DFT results

| Compound | Space group | System | Method | Remark | Result | lab value |
|---|---|---|---|---|---|---|
| o-DyMnO3 | - | at 600 K | r2SCAN+U | - | cubic anharmonic force as a percentage of the harmonic force at classical thermal displacements 21; 4ph percentage of the scattering rate of heat-carrying modes 12; off-diagonal contribution to lattice thermal conductivity in percent 21 | - |
| Na3GaS3 | P21/c | - | DFT-r2SCAN | - | temperature coefficient of the valence band edge at 300 K (fixed lattice) 0.69 meV/K; ZPR_v at fixed lattice constants 185 meV; electron–phonon renormalisation of the valence band maximum at 300 K with fixed lattice parameters 320 meV | - |
| Ag2CdSiTe4 | I-42m | - | HSE06 + spin-orbit coupling | - | Seebeck coefficient along a at zero doping and T = 600 K -500 uV/K; Seebeck coefficient along a at zero doping and T = 900 K -339 uV/K; intrinsic Seebeck coefficient along the c axis at 600 K -457 uV/K; intrinsic Seebeck coefficient along the c axis at 900 K -279 uV/K | - |
| monoclinic NaSr2AlP3 | C2/m | - | DFT-r2SCAN | - | √⟨u_a²⟩ of Al at 298 K 0.088 angstrom; root mean square displacement (RMSD) of Al along the crystallographic b axis at 298 K 0.087 angstrom; √⟨u_c²⟩ of Al at 298 K 0.094 angstrom; √⟨u_a²⟩ of P at 298 K 0.095 angstrom; root mean square displacement (RMSD) of P along the crystallographic b axis at 298 K 0.097 angstrom; √⟨u_c²⟩ of P at 298 K 0.095 angstrom | - |
| L10 MnAl | - | - | DFT-r2SCAN | - | percentage lattice strain Δa/a at 1% volume dilatation 0.25; percent change in lattice parameter c per 1% change in volume 0.51 | - |
| Ba4Hf3O10 | I4/mmm | electrons | r2SCAN + spin-orbit coupling | - | peak relaxation-time-normalized power factor at 300 K 11 ×10¹⁰ W/(m K² s); peak relaxation-time-normalized power factor at 600 K 26 ×10¹⁰ W/(m K² s); peak relaxation-time-normalized power factor at 900 K 42 ×10¹⁰ W/(m K² s) | - |
| TmCrTeO6 | P-31c | - | r2SCAN+U and HSE06 | - | total (electronic + ionic) dielectric constant 11.6 | - |
| orthorhombic Al3O3N | Pnma | electrons | r2SCAN + spin-orbit coupling | - | S (300 K, doping 1e+18 cm⁻³) -369 uV/K; S (300 K, doping 1e+19 cm⁻³) -182 uV/K; S (300 K, doping 1e+20 cm⁻³) -53 uV/K | - |
| monoclinic Be2Sn2AsP3 | C2 | at 600 K | DFT-r2SCAN | - | median free path of the heat carriers 160 nm; median group speed of heat-conducting phonon modes 2.8 km s⁻¹; median heat-carrier lifetime 52 ps | - |
| orthorhombic BaSmCuS3 | Cmcm | holes | r2SCAN + spin-orbit coupling | - | S (600 K, doping 1e+18 cm⁻³) 669 uV/K; S (600 K, doping 1e+19 cm⁻³) 471 uV/K; S (600 K, doping 1e+20 cm⁻³) 283 uV/K; S (600 K, doping 1e+21 cm⁻³) 126 uV/K | - |
| orthorhombic Ba4Ti3O10 | Fmm2 | holes | r2SCAN + spin-orbit coupling | - | S (300 K, doping 1e+18 cm⁻³) 773 uV/K; S (300 K, doping 1e+19 cm⁻³) 575 uV/K; S (300 K, doping 1e+20 cm⁻³) 376 uV/K; S (300 K, doping 1e+21 cm⁻³) 174 uV/K | - |
| Nd2Zn17 | R-3m | - | DFT-r2SCAN | - | energy of the highest-frequency phonon mode 32 meV | - |
| monoclinic CuGeO3 | P2_1/c | - | DFT-r2SCAN | - | highest phonon frequency ω_max 800 cm⁻¹; highest long-wavelength LO phonon frequency ωLO 800 cm⁻¹; first moment of the normalized phonon density of states 391 cm⁻¹; Debye temperature from the mean phonon frequency 750 K; widest phononic band gap 36 cm⁻¹; energy of zero-point lattice vibrations 72.8 meV atom⁻¹ | - |
| HfNH | F-43m | - | DFT-r2SCAN | - | Hf-projected ⟨ωph⟩ 143 cm⁻¹; N-projected ⟨ωph⟩ 520 cm⁻¹; H-projected ⟨ωph⟩ 1188 cm⁻¹ | - |
| cubic Fe7Co | Im-3m | - | DFT-PBEsol | - | spin-resolved plasma frequency (majority channel) 4.9 eV; Fermi-level DOS of majority-spin electrons 0.69 per eV per atom; λep for majority-spin carriers 0.24; electron–phonon transport coupling constant λtr for majority-spin carriers 0.29; spin-resolved plasma frequency (minority channel) 3.5 eV; N(EF) for minority spin 0.29 per eV per atom | - |
| orthorhombic SrPdP2O7 | Imma | holes | r2SCAN + spin-orbit coupling | The undoped crystal's own electrons and holes change the coefficient by 10 μV/K or more up to 10¹⁹ per cm³ at 900 K, and the second set's often at heavier doping and lower temperature too. Those values hang on the gap, and on giving electrons and holes the same relaxation time. r2SCAN usually makes a gap too narrow. HSE06 gives these bands a gap of 2.55 eV | S (900 K, doping 1e+18 cm⁻³) 523 uV/K; S (900 K, doping 1e+19 cm⁻³) 498 uV/K; S (900 K, doping 1e+20 cm⁻³) 315 uV/K; S (900 K, doping 1e+21 cm⁻³) 103 uV/K | - |
| IrSbTe | P213 | holes | r2SCAN + spin-orbit coupling | The undoped crystal's own electrons and holes change the coefficient by 10 μV/K or more up to 10¹⁸ per cm³ at 900 K, and the second set's often at heavier doping and lower temperature too. Those values hang on the gap, and on giving electrons and holes the same relaxation time. r2SCAN usually makes a gap too narrow. HSE06 gives these bands a gap of 1.22 eV | S (600 K, doping 1e+18 cm⁻³) 676 uV/K; S (600 K, doping 1e+19 cm⁻³) 479 uV/K; S (600 K, doping 1e+20 cm⁻³) 286 uV/K; S (600 K, doping 1e+21 cm⁻³) 116 uV/K | - |
| rutile GeO2 | P42/mnm | - | DFT-r2SCAN | - | total (electronic + ionic) dielectric constant 12.9 | static permittivity 14.5 (single crystal, in the basal plane, infrared reflectance) |
| rhombohedral Gd6WO12 | R-3 | - | DFT-r2SCAN | - | √⟨u_c²⟩ of Gd at 298 K 0.066 angstrom; rms displacement of Gd perpendicular to c at 298 K 0.069 angstrom; √⟨u_c²⟩ of W at 298 K 0.057 angstrom; rms displacement of W perpendicular to c at 298 K 0.057 angstrom; √⟨u_c²⟩ of O at 298 K 0.079 angstrom; rms displacement of O perpendicular to c at 298 K 0.082 angstrom | - |
| rhombohedral MnHfO3 | R-3 | - | r2SCAN+U | - | average self-force constant of Mn 119 N/m; average self-force constant of Hf 399 N/m; average self-force constant of O 192 N/m | - |
| half-Heusler HfPdSn | - | - | DFT-r2SCAN | - | largest component of the Pockels tensor 1.07 pm/V; (n³r)_max 76.6 pm/V; maximum n³r/ε with ε along the applied field 3.59 pm/V; refractive index n 4.158 | - |
| scheelite LaNbO4 | - | - | DFT-r2SCAN | - | percentage lattice strain Δa/a at 1% volume dilatation 0.26; percent change in lattice parameter c per 1% change in volume 0.47 | - |
| Cu3NbTe2Se2 | Cmm2 | at 300 K | r2SCAN+rVV10 | - | median free path of the heat carriers 86 nm; median group speed of heat-conducting phonon modes 1.8 km s⁻¹; median heat-carrier lifetime 41 ps | - |
| orthorhombic PbAl2S4 | Cccm | at 300 K | DFT-r2SCAN | - | median phonon group velocity (heat-carrying modes, minimum-κ direction) 1.0 km s⁻¹; median relaxation time τ of the heat carriers in the most thermally resistive direction 1.7 ps | - |